First-principles data

TlSbSn2O6 [Amm2]; MACE-MPA-0 (machine-learned potential); formation energy -1.45 eV atom⁻¹
rock-salt titanium(III) nitride [Fm-3m]; DFT-LDA (remark: without LO-TO splitting); maximum zone-center phonon frequency (no LO-TO splitting) 552 cm^-1
TiMo2Ni9 [R3m]; DFT-LDA; calculated energy band gap 0.00 eV
Ga3AsP2O12 [C2]; DFT (PBEsol) (remark: without LO-TO splitting); maximum zone-center phonon frequency (no LO-TO splitting) 1155 cm^-1
HoAuSn [F-43m], +2% biaxial strain in the (001) plane; DFT (PBEsol); density of states within about 0.2 eV of the Fermi energy 1.959 states/eV per atom; average electron speed at the Fermi level 0.972 10⁵ m/s; spin polarisation of the electronic states near the Fermi level -85.56 %; maximum atom-resolved spin moment 3.567 μ_B; strain energy 5.933 meV per atom; average in-plane stress (tensile positive) 2.384 GPa
rock-salt magnesium monosulfide [Fm-3m]; DFT (PBE); crystallographic density D_x 2.625 g/cc; average nearest-neighbor distance 2.612 Å; lattice parameter a 5.225 Å; average distance from the Mg site to its 6 nearest neighbors 2.612 Å [observed: density 2.68 g/cm³ (cubic, theoretical density), a = 5.2 Å (298 K, X-ray powder diffraction)]
In2Te3, sheet; r2SCAN+SOC (remark: doubtful); density of states within about 0.2 eV of the Fermi energy 0.308 states/eV per atom
InAg7O4 [P2/m]; SevenNet-l3i5 (machine-learned potential); V/N 19.0 A^3/atom
ordered Hf0.5Zr0.5Se2, two-dimensional (2D) nanosheet; DFT (PBEsol); electron affinity (EA) 5.16 eV
LuCuNI [P3m1]; DFT (PBE); V/N 20.5 A^3/atom
Li2TlPb [Fm-3m]; PET-OMat-S (machine-learned potential); speed of sound (longitudinal, polycrystalline) 2.494 km s⁻¹; polycrystalline transverse sound velocity 1.346 km s⁻¹; Debye temperature from elastic constants 159.9 K
GeSi3C [R3m], +3.6% biaxial strain in the (0001) plane, other dimensions held; DFT (PBE); average nearest-neighbor distance 2.172 Å; shortest Si–X distance (X in the first shell) 1.920 Å; longest Si bond length in the first coordination shell 2.461 Å
K6FeO4 [P63mc]; PBE+U; V/N 21.5 A^3/atom
ordered Sn0.3Si0.7 [R3m]; MACE-MPA-0 (machine-learned potential); formation energy 0.14 eV atom⁻¹
CaAu5 [F-43m], -3% biaxial strain in the (111) plane; vdW-DF; density of states within about 0.2 eV of the Fermi energy 0.322 states/eV per atom
CuGeSb2S5 [P3m1], +1% biaxial strain in the (0001) plane; rev-vdW-DF2; calculated energy band gap 0.00 eV
GaAl2PAs2 [Cm]; DFT (PBEsol); V/N 22.0 A^3/atom
zirconium(III) nitride (ZrN) [P63/mmc], -1.6% biaxial strain in the (0001) plane; DFT (PBEsol); density of states within about 0.2 eV of the Fermi energy 0.278 states/eV per atom; strain energy 11.71 meV per atom; average in-plane stress (tensile positive) -9.665 GPa
Hf2GeSiO8 [I-4]; DFT-LDA; calculated E_g^dir 4.770 eV
Ga2AlAsSb2 [P3m1], +1% biaxial strain in the (0001) plane; r2SCAN meta-GGA; strain energy 2.151 meV per atom; average in-plane stress (tensile positive) 1.253 GPa
AuNi2 [Immm]; EAM (force field); compression modulus 129 GPa
Cu2NiSn [F-43m]; PET-OMat-S (machine-learned potential); shear modulus (VRH average) 27.02 GPa; E_VRH 75.74 GPa; C11 133.7 GPa; C12 125.2 GPa; C44 71.04 GPa; polycrystalline Poisson's ratio ν (Hill average) 0.401
RhNi2Zn2C2 [Pbam]; DFT (PBE); V/N 11.9 A^3/atom
Ge2SSe3 [C2], +2% biaxial strain in the (100) plane; revPBE; calculated energy band gap 1.92 eV
InAl3As4 [R3m], -0.8% biaxial strain in the (0001) plane; DFT (PBE); lattice parameter a 4.097 Å; unit-cell parameter c 40.70 Å; crystallographic density D_x 4.170 g/cc; average nearest-neighbor distance 2.495 Å; shortest In–X distance (X in the first shell) 2.590 Å; longest In bond length in the first coordination shell 2.666 Å
MgCd2SnO4 [P3m1], on the lattice of MgCd2ZnO4; r2SCAN meta-GGA; average nearest-neighbor distance 2.042 Å; average distance from the Sn site to its 4 nearest neighbors 2.212 Å
NbMoS2Se2 [P3m1], +1.6% biaxial strain in the (0001) plane; PBE+D3(BJ); strain along the (0001) plane normal -0.544 %
Li2TaNbO6 [R3], at 8 GPa; DFT (PBEsol); frequency of the lowest Γ-point optical mode (negative values denote imaginary frequencies) 157.3 cm^-1; mean clamped-ion dielectric constant 5.452; directionally averaged long-wavelength refractive index 2.335; optical anisotropy Δn (n_e − n_o) 0.011
rhombohedral diindium trioxide; DFT-LDA; V/N 12.6 A^3/atom [observed: volume 12.61 Å³/atom (diffraction)]
ScHf3 [P63/mmc], -1.6% uniaxial strain along [0001]; PET-OMAD-S (machine-learned potential); V/N 21.7 A^3/atom
CuMnPO4 [Cmcm]; r2SCAN meta-GGA; maximum atom-resolved spin moment 4.580 μ_B
manganese(II) metasilicate (MnSiO3) [C2/c]; r2SCAN meta-GGA; magnetic moment per atom 0.00 μB per atom